DFT results

We ran DFT (r2SCAN) on La3Ni2Zn2Si4 (Immm) and found that its interband imaginary permittivity ε″ at 0.5 eV is 72, its interband imaginary permittivity ε″ at 0.75 eV is 29, its interband imaginary permittivity ε″ at 1 eV is 16, its interband imaginary permittivity ε″ at 1.25 eV is 16, its interband imaginary permittivity ε″ at 1.5 eV is 15 and its interband imaginary permittivity ε″ at 2 eV is 16.
When NaAgReCl6 (P-31c) is calculated with r2SCAN+rVV10 shifted to the HSE06 gap, the long-wavelength refractive index is 2.02, the ε_inf is 4.07, the real part of the complex refractive index at 589 nm is 2.12, the static electronic birefringence is 0.015, the Δn(589 nm) is 0.025 and the Abbe value is 11.
We ran hybrid DFT (HSE06) on CaIn2O4 (Cmcm) and found that its computed Eg^dir is 3.33 eV and its computed SOC-corrected band gap is 3.18 eV. Experiment gives CaIn2O4 (orthorhombic, Pnma) a band gap of 3.88 eV (powder, diffuse reflectance).
When NaTlSO4 (P31c) is calculated with DFT (r2SCAN), the convex hull distance ΔE_hull is 27 meV/atom, the cohesive energy (E_coh) is 4.14 eV/atom, the ρ is 4.42 g cm⁻³ and the energy of formation including the spin-orbit interaction is -1.618 eV/atom.
When Ti3Fe2 (P4/mmm) is calculated with DFT (r2SCAN), the ħω_p (intraband, unscreened) is 3.12 eV, the minimum Drude plasma frequency over polarization directions is 2.25 eV, the ħω of the lowest plasmon is 10.13 eV, the solar absorptance at zero transmittance is 43 %, the daylight transmittance of a 10 nm film is 13 % and the spectral extent of optical hyperbolicity is 0.00 eV.
When Y6PSe3S2 (C2/m) is calculated with DFT (r2SCAN), the position of the reflectivity dip is 440 nm and the R_min at the reflectivity dip is 11 %.
When Y5Te4S (I4/mmm) is calculated with r2SCAN+rVV10, the ħω_p (intraband, unscreened) is 3.66 eV, the minimum Drude plasma frequency over polarization directions is 0.89 eV, the ħω of the lowest plasmon is 16.24 eV, the localized surface plasmon resonance quality factor −ε1/ε2 at 633 nm is 0.00, the solar absorptance at zero transmittance is 52 % and the daylight transmittance of a 10 nm film is 59 %.
We ran DFT (r2SCAN) on PtScF7 (P2_1/c) and found that its convex hull distance ΔE_hull is 0.0 meV/atom, its cohesive energy (E_coh) is 4.48 eV/atom, its ρ is 5.54 g cm⁻³ and its energy of formation including the spin-orbit interaction is -2.732 eV/atom.
When Ba2Ca4Bi3F2 (I4/mmm) is calculated with r2SCAN+rVV10, the orbital-resolved DOS at EF for Ba 5d (eV⁻¹ per Ba atom) is 1.24, the orbital-resolved DOS at EF for Ca 3d (eV⁻¹ per Ca atom) is 0.13, the orbital-resolved DOS at EF for Bi 6s (eV⁻¹ per Bi atom) is 0.005, the orbital-resolved DOS at EF for Bi 6p (eV⁻¹ per Bi atom) is 0.038 and the orbital-resolved DOS at EF for F 2p (eV⁻¹ per F atom) is 0.007.
When BiTa3O9 (P21/m) is calculated with DFT (r2SCAN), the 46 component of the elastic stiffness tensor in Voigt notation is -2.1 GPa.
We ran r2SCAN+rVV10 on C6H5AsN2S2 (P-1) and found that its shear modulus μ is 4.5 GPa, its modulus of elasticity is 12.1 GPa, its Poisson's coefficient ν is 0.33, its ρ is 2.03 g cm⁻³, its bulk modulus is 11.5 GPa and its Ranganathan–Ostoja-Starzewski anisotropy index is 4.3.
We ran DFT (r2SCAN) on MnCo3N (Pm-3m) and found that its formation enthalpy is -0.15 eV/atom.